Calculations on Rb4ZnSb2 in R-3m with PBEsol yield a lowest optical phonon at the zone centre (negative if imaginary) of 22.79 cm⁻¹.
With AM05, we obtain for Ba2Sr2Zn in P4/mmm a calculated band gap of 0.00 eV.
Calculations on Y2Ge2O7 in C2/m (biaxially strained by +2% in the (001) plane) with HSE06 yield a calculated smallest direct gap of 5.779 eV, an energy relative to the unstrained cell of 6.356 meV/atom and a mean in-plane stress, positive in tension of 3.575 GPa.
With BEEF-vdW, we obtain for Cs2KMoF6 in Fm-3m a calculated band gap of 2.40 eV.
Calculations on Mg4TaNbN6 in Cm (at 10 GPa) with LDA yield a calculated smallest direct gap of 1.798 eV.
Calculations on In3Al2As5 in R3m with r2SCAN yield a volume of 26.2 Å³/atom.
With SevenNet-l3i5 (machine-learned potential), we obtain for CaF2 in Fm-3m (+2.25% [110]/[001] shear strain) an energy relative to the unstrained cell of 0.624 meV/atom and a shear stress of 0.636 GPa.
With r2SCAN, we obtain for VPd2Pt in P4/mmm (biaxially strained by -0.8% in the (100) plane) a net magnetic moment of 0.34 μB/atom.
With r2SCAN, we obtain for InGa2BPN3 in Cm a mean distance from the N site to its first shell of neighbours of 1.915 Å.
Calculations on RbNa2TaSe4 in I-42m with PBEsol yield a volume of 31.0 Å³/atom.
Calculations on MgZnO2 in R3m (at 10 GPa) with DD-RSH-CAM yield a calculated band gap of 5.33 eV. When MgZnO2 (alloy, P63mc) is measured, the band gap is 4.5 eV (film).
Calculations on Sr2HgF6 in Immm with SevenNet-0 (machine-learned potential) yield a volume of 16.2 Å³/atom.
Calculations on RbIn2 in Imma with LDA yield a density of states within about 0.2 eV of the Fermi level of 0.681 states/eV per atom.
Calculations on MgPt in P4/mmm with PBEsol yield a lowest optical phonon at the zone centre (negative if imaginary) of 240.7 cm⁻¹.
Calculations on Ti2Zr3WC3 in P3m1 with PET-OMAD-S (machine-learned potential) yield a volume of 14.6 Å³/atom.
Calculations on Ca2ScC3 in Immm with MS1 yield a calculated band gap of 0.00 eV.
Calculations on Ca4SiGeO8 in F222 with rigid-ion Morse (force field) yield a volume of 13.9 Å³/atom.
Calculations on CaRu2GeAs in I4mm (biaxially strained by +0.5% in the (100) plane) with r2SCAN-L yield a volume of 18.3 Å³/atom.
Calculations on YFe2SiGe in I4mm with HSE06 (remark: doubtful: it relaxed to a cell whose proportions differ from the given one's by over 8%) yield a density of states within about 0.4 eV of the Fermi level of 0.270 states/eV per atom, a spin polarisation near the Fermi level of -30.02 %, a highest zone-centre vibration of the computed cell of 392.7 cm⁻¹, a largest spin moment on one atom of 3.094 μB and an energy of mixing from YFe2Ge2 and YFe2Si2 in the I4/mmm structure of -190.5 meV/atom.
Calculations on Zr2Al in I4/mcm (+3% [100] uniaxial strain) with M11-L yield a density of states within about 0.2 eV of the Fermi level of 1.060 states/eV per atom.
With PET-MAD-S 1.6 (machine-learned potential), we obtain for Mg2CdSc6In3 in C2/m (biaxially strained by +2.4% in the (100) plane) a lowest optical phonon at the zone centre (negative if imaginary) of 25.62 cm⁻¹.
Calculations on ScVO4 in P2/c with WC yield a calculated smallest direct gap of 2.049 eV. Experiment gives ScVO4 (I41/amd) an optical gap of 3.49 eV (77 K, lowest band of the luminescence excitation spectrum).
Calculations on MgCd2PClI2 in Pm with r2SCAN+SOC yield a formation energy of -0.92 eV/atom.
Calculations on VNb3C2N2 in P3m1 with SevenNet-0 (machine-learned potential) yield a formation energy of -0.54 eV/atom.
With PBEsol, we obtain for Ti2WC2Si in P63mc a density of states within about 0.4 eV of the Fermi level of 0.371 states/eV per atom, a shear modulus (Hill average) of 141.0 GPa, a Young's modulus (Hill average) of 351.0 GPa, an elastic constant C11 of 377.9 GPa, an elastic constant C12 of 119.2 GPa and an elastic constant C13 of 174.7 GPa.
Calculations on La2HfZrN2O4 in C2 with vdW-DF-cx yield a mean electron effective mass of 0.62 m_e.
Calculations on TaNb3N4 in Cmm2 with PBEsol yield an elastic Debye temperature of 723.3 K.
Calculations on ZrTiN2 in Pmma with WC yield a density of states within about 0.2 eV of the Fermi level of 0.346 states/eV per atom.
With r2SCAN, we obtain for Ti4LiCu in Cmmm (constrained to the Zr4LiCu lattice) a calculated band gap of 0.00 eV.
With MGGAC, we obtain for MgCdO2 in I-42d a hole mass (harmonic mean over directions) of 1.112 m_e.
Calculations on AlGa2PAs2 in I-4m2 with r2SCAN+D4 yield a lowest optical phonon at the zone centre (negative if imaginary) of 87.66 cm⁻¹, a mean electronic relative permittivity of 9.532 and a long-wavelength refractive index (mean over directions) of 3.087.
Calculations on Li4Sr3SnGeN6 in Cm with HSE06 yield a calculated band gap of 3.03 eV.